Q: What does PBEsol give for L12 TiPd3 (space group Pm-3m) (-1.2% uniaxial strain along [111])?
A: The computed band-gap energy is 0.00 eV.

Task: estimate the r2SCAN result for Ag2CdSiTe4 (space group I-4) (on the lattice of Ag2ZnSiTe4).
Answer: computed smallest direct gap 1.146 eV

Q: What does PBEsol give for CrRuIr2 (space group P4/mmm)?
A: The E_f is -0.14 eV atom⁻¹.

Q: What does r2SCAN give for TiCo3Al2 (space group P4/mmm) (remark: doubtful)?
A: The bulk modulus B is 179 GPa.

Q: What does PBEsol+DMFT give for Ru3Ge (space group Fm-3m)?
A: The computed band-gap energy is 0.00 eV.

Task: estimate the PET-MAD-S 1.6+D3(BJ) (machine-learned potential) result for hexagonal La₂O₃ (space group P3̄m1, #164) (+3% shear strain between [1-100] and [0001]).
Answer: energy relative to the unstrained structure 2.560 meV per atom and shear stress τ 1.719 GPa

Task: estimate the PBEsol result for CoSn₂ (space group I4/mcm, #140) (+0.8% biaxial strain in the (100) plane).
Answer: D(E) averaged from about 0.2 eV below to about 0.2 eV above E_F 0.509 states/eV per atom, energy relative to the unstrained structure 1.779 meV per atom and average in-plane stress (σ_xx + σ_yy)/2 (tensile > 0) 1.934 GPa

Q: What does PBEsol give for Cs₃AlF₆ (space group I4/mmm, #139)?
A: The mean atomic volume is 19.9 Å³ per atom.
When Cs3AlF6 (Fm-3m) is measured, the volume is 20.26 Å³/atom (diffraction).

Task: estimate the PBEsol result for CeBiO₂Te (space group P2₁/m, #11).
Answer: computed band-gap energy 0.00 eV

Q: What does HSE06 give for Y5BSe4 (space group I4/m)?
A: The D(E) averaged from about 0.2 eV below to about 0.2 eV above E_F is 0.278 states/eV per atom.

Task: estimate the MACE-MPA-0 (machine-learned potential) result for BiGa₂AlN₄ (space group Fmm2, #42).
Answer: total energy with respect to the I4̄-ordered phase -10.88 meV per atom

Task: estimate the PBEsol result for Fe₉Se₁₀ (space group P1̄, #2) (remark: doubtful).
Answer: computed band-gap energy 0.00 eV

Task: estimate the r2SCAN+D3(BJ) result for C₉H₈INO₂S (space group P1̄, #2) (at 6 GPa) (remark: without LO-TO splitting).
Answer: highest Γ-point phonon frequency 3204 cm^-1

Q: What does HSE06 give for Ag2SiS3 (space group P21/c)?
A: The computed smallest direct gap is 2.763 eV.

Task: estimate the PBEsol result for CrPtAl (space group P6₃/mmc, #194) (remark: not the ground state).
Answer: bulk modulus B 141 GPa

Task: estimate the r2SCAN result for Pd₂Ni₂GeTa (space group P4mm, #99).
Answer: mean atomic volume 14.4 Å³ per atom

Q: What does HSE06 give for Zn₃N₂ (space group P6₃/mmc, #194)?
A: The computed smallest direct gap is 0.489 eV.
In the lab, Zn3N2 (cubic anti-bixbyite, Ia-3) shows a band gap of 1.2 eV (film, optical transmittance and reflectance).

Q: What does SevenNet-l3i5 (machine-learned potential) give for BaCeCo₂O₆ (space group P4/mmm, #123)?
A: The VRH shear modulus G is 47.78 GPa, the Hill Young's modulus E_H is 113.9 GPa, the C11 is 118.7 GPa, the C12 is 40.08 GPa, the C13 is 24.04 GPa and the C33 is 140.5 GPa.

Task: estimate the PBEsol+DMFT result for Mn2Co3Si (space group Cmmm) (+3% biaxial strain in the (001) plane).
Answer: maximum long-time d-shell magnetic moment in the paramagnetic phase 3.464 Bohr magnetons and largest instantaneous d-shell magnetic moment 3.641 Bohr magnetons

Task: estimate the HSE06 result for BaSr₂Zn₄ (space group Immm, #71).
Answer: mean atomic volume 31.4 Å³ per atom

Q: What does r2SCAN give for Nb₈Ni₃Pd (space group C2/m, #12)?
A: The mean atomic volume is 15.8 Å³ per atom.

Q: What does MEAM (force field) give for Co₅Al₇ (space group Amm2, #38) (+4.5% shear strain between [100] and [010])?
A: The energy relative to the unstrained structure is 9.361 meV per atom and the shear stress τ is 5.057 GPa.

Task: estimate the PBEsol result for U₂Ru₃Al (space group P6₃/mmc, #194) (remark: doubtful: the cell is unstable against strain in DFT).
Answer: C11 292.9 GPa, C12 114.9 GPa, C13 190.4 GPa, C33 313.9 GPa and C44 -65.10 GPa

Task: estimate the r2SCAN result for Nb₄Al₃ (space group I4/mmm, #139) (+3% biaxial strain in the (001) plane).
Answer: computed band-gap energy 0.00 eV